Calculated properties

## CsCl-type YZn
PBEsol results
elastic constant C44: 46.74 GPa
melting point: 1279 K
Poisson's ratio (Hill average): 0.277
longitudinal speed of sound in a polycrystal: 4.360 km/s
transverse speed of sound in a polycrystal: 2.420 km/s
elastic Debye temperature: 287.3 K
expt.: C44 47.3 GPa (single crystal, single-crystal measurement), melting point 1378 K, Debye temperature 307 K (from the elastic constants, on a single crystal)

## trigonal PdNiSi (space group #156)
MACE-MPA-0 (machine-learned potential) results
elastic constant C44: 49.21 GPa
Poisson's ratio (Hill average): 0.370
longitudinal speed of sound in a polycrystal: 4.958 km/s
transverse speed of sound in a polycrystal: 2.252 km/s
elastic Debye temperature: 317.5 K